Calculations on the Mn-Fe-Ni compound MnFeNi (space group P3m1) with MEAM (force field) yield a volume per atom of 11.7 Å³/atom. Calculations on Ga₄PAs₃ (space group Amm2) (under uniaxial strain of +2.4% in the [100] direction) with SevenNet-l3i5 (machine-learned potential) yield a volume per atom of 23.2 Å³/atom. With GFN1-xTB (tight binding), we obtain for AlB₃N₄ (space group P3m1) (under biaxial strain of -1% in the (112̄0) plane) a volume per atom of 7.1 Å³/atom. Calculations on GeTiO4 (space group P63mc) with LDA+U yield a volume per atom of 22.7 Å³/atom. With RPBE, we obtain for LiNiOS (space group R3m) (P = 4 GPa) a volume per atom of 11.4 Å³/atom. With r2SCAN+rVV10, we obtain for SnPI (space group P3m1) a volume per atom of 29.5 Å³/atom. Experimentally, unstrained BaCu3O4 (Cmmm) has a volume of 14.97 Å³/atom (diffraction). Calculations on BaCu3O4 (space group Cmmm) (+3% biaxial strain in the (001) plane) with PET-OMat-S (machine-learned potential) yield a volume per atom of 16.0 Å³/atom. In experiments on unstrained NaNO2 (Imm2), the volume is 13.83 Å³/atom (diffraction). With CHGNet 0.3.0 (machine-learned potential), we obtain for NaNO2 (space group Imm2) (+1.6% uniaxial strain along [010]) a volume per atom of 13.8 Å³/atom.